Computed values

At the PET-OMAD-S (machine-learned potential) level, hcp Re (space group P63/mmc) (-2.4% biaxial strain in the (0001) plane) shows a lowest zone-center optical phonon frequency (negative if imaginary) of 134.8 cm⁻¹.

According to LDA, PdK2Br4 (space group P4/mmm, No. 123) (+3% uniaxial strain along [001]) (remark: doubtful) has a m_h* (harmonic average over directions) of 2.715 m0.

At the r2SCAN level, rhombohedral Al4C3 (at 8 GPa) shows an average volume per atom of 11 Å³ per atom. As measured, Al4C3 (R-3m) at ambient pressure has a volume of 11.42 Å³/atom (diffraction).

At the PBE level, AlB2-type VB2 shows a density of electronic states g(E) within roughly 0.2 eV on either side of the Fermi level of 0.417 states/eV per atom and a Fermi velocity averaged over the Fermi surface of 4.786 10⁵ m/s.

According to PBEsol, Zn2HgS3 (space group P3m1, No. 156) has a bulk modulus B of 70 GPa.

According to PBEsol on HSE06 bands+SOC, ZnSe has an electron mobility averaged over all directions at 300 K of 802.6 cm2/V·s, a mean electron mobility in the plane of strain at 300 K of 802.6 cm2/V·s, a μ_n (300 K, normal to strain plane) of 802.6 cm2/V·s, a μ_p at 300 K (isotropic average) of 76.97 cm2/V·s, an average hole mobility in the strained plane at 300 K of 76.97 cm2/V·s and a p-type carrier mobility at 300 K, perpendicular to the plane of applied strain of 76.97 cm2/V·s. In the lab, it shows an electron mobility of 540 cm²/(V s) (300 K, drift mobility, purest material) and a hole mobility of 28 cm²/(V s) (zincblende, 300 K, intrinsic).

According to PBEsol, Al (space group I41/amd, No. 141) has a crystallographic density D_x of 2.387 g/cc, a mean distance to the closest neighbouring atom of 2.711 angstrom, a unit-cell parameter a of 5.248 angstrom, a c lattice constant of 2.726 angstrom and an Al-site bond length averaged over the 6 nearest neighbours of 2.716 angstrom. Experiment gives Al (fcc, Fm-3m) a density of 2.7 g/cm³.

At the PBE level, stishovite (SiO2) (at 4 GPa) shows a theoretical band gap E_g of 5.5 eV. Experimentally, SiO2 (P42/mnm) at ambient pressure has an optical gap of 8.75 eV (single crystal, 290 K, optical absorption threshold).